Calculated properties

HSE06@PBE run on GaAlO3 (Cm, #8), -0.8% biaxial strain in the (001) plane finished: computed smallest direct gap = 4.987 eV [measured: GaAlO3 (alloy, R-3c): band gap = 6.45 eV (film, XPS energy-loss onset)]
GFN1-xTB (tight binding) run on Ge5Si (Imm2), +0.75% biaxial strain in the (001) plane (remark: without LO-TO splitting) finished: highest phonon wavenumber at q = 0 (without LO–TO splitting) = 307 cm⁻¹
DFT (PBEsol) run on low cristobalite (silica), at 1.5 GPa finished: cell volume per atom = 13 Å^3/atom [measured: SiO2 (P41212) at ambient pressure: volume = 14.35 Å³/atom (diffraction)]
DFT (PBEsol) run on half-Heusler NiMnSb (F-43m, #216), -1.2% uniaxial strain along [001] finished: electronic DOS in a window of about ±0.2 eV centered on the Fermi energy = 0.247 states/eV per atom, mean Fermi speed = 8.003 10⁵ m/s, spin polarisation of the electronic states near the Fermi level = 91.89 %, largest local spin magnetic moment μ_spin = 3.517 μB, energy difference ΔE with respect to the unstrained lattice = 0.989 meV atom⁻¹, σ (uniaxial, tension positive) = -1.577 GPa [measured: unstrained NiMnSb (half-Heusler, F-43m): ordered moment = 3.85 μB (for Mn, spin moment only, XMCD sum rules)]
PBE+U run on BaCr2Si2O8 (P-3m1, #164) finished: a = 5.432 Å, unit-cell parameter c = 8.308 Å
r2SCAN meta-GGA run on CaSn2CdO4 (Pm), at 3 GPa finished: computed VBM–CBM gap = 0.9 eV
DFT (PBE) run on GeCSi6 (Pm, #6), -3% biaxial strain in the (001) plane finished: longest Ge–neighbour distance in the first coordination sphere = 2.076 Å, (001) out-of-plane strain = 1.966 %
DFT-LDA run on tin selenide, two-dimensional (2D) nanosheet finished: softest optical mode frequency at q = 0 (negative if unstable) = 158.2 cm⁻¹